Calculated properties

formula & space group & system & functional & result & experimental value \\
\hline
Y2In3Ga3N8 & P3m1 & - & hybrid DFT (HSE06) & computed direct band gap 1.582 eV & - \\
Al$_2$InN$_4$Sc & P2/m & (001) plane strained biaxially by +2%, remaining dimensions unchanged & M06 & computed direct band gap 3.669 eV & - \\
In$_6$O$_{12}$W & R$\bar{3}$ & -3.6% strain along [0001], no Poisson relaxation & PBE0 & computed direct band gap 4.706 eV & - \\
antiperovskite Mg$_3$NSb & - & - & DSH & computed direct band gap 1.563 eV & Mg3NSb (Pm-3m): smallest direct gap = 1.3 eV (film, 295 K, optical absorption onset) \\
Bi2Se3 & P21/m & -3% biaxial strain in the (100) plane & r2SCANh+SOC & computed direct band gap 1.057 eV; E$_{strain}$ 10.69 meV atom⁻¹; average of the two in-plane principal stresses (tension taken as positive) -1.738 GPa & unstrained Bi2Se3 (tetradymite, R-3m): band gap = 0.27 eV (298 K) \\
ordered Ga$_{0.5}$Al$_{0.5}$N & P3m1 & -2.4% equibiaxial strain in (10$\bar{1}$0) & BEEF-vdW & computed direct band gap 2.935 eV & - \\
CdO$_5$SiSn & C2/c & - & optB88-vdW & computed direct band gap 2.027 eV & - \\
BiLiOSe & P4/nmm & (001) plane strained biaxially by -2.25%, remaining dimensions unchanged & AM05+SOC & computed direct band gap 1.375 eV & - \\
F$_6$Fr$_3$La & I4/m & - & hybrid DFT (HSE06) & computed direct band gap 6.989 eV & - \\
CaCl$_2$ & R$\bar{3}$m & - & rev-vdW-DF2 & computed direct band gap 5.383 eV & CaCl2 (Pnnm): band gap = 10.5 eV (single crystal, XPS and quantum yield) \\
Ruddlesden-Popper Ba2SnO4 & I4/mmm & +4.5% uniaxial strain along [100] & evGW0@r2SCAN & computed direct band gap 5.006 eV & - \\
zinc-blende BeS & F$\bar{4}$3m & - & HSE06+D3(BJ) & computed direct band gap 6.858 eV & - \\
O$_3$PdTe & P2$_1$/m & -1% equibiaxial strain in (001) & hybrid DFT (HSE06) & computed direct band gap 2.357 eV & - \\
Al4S4TeSe & Imm2 & - & mTASK & computed direct band gap 4.296 eV & - \\
AsCsMg & P4/nmm & - & hybrid DFT (HSE06) & computed direct band gap 1.928 eV & - \\
BeSe & P4$_2$/mnm & - & DFT (PBEsol) & computed direct band gap 3.292 eV & BeSe (zincblende, F-43m): smallest direct gap = 5.5 eV (direct gap at zone centre) \\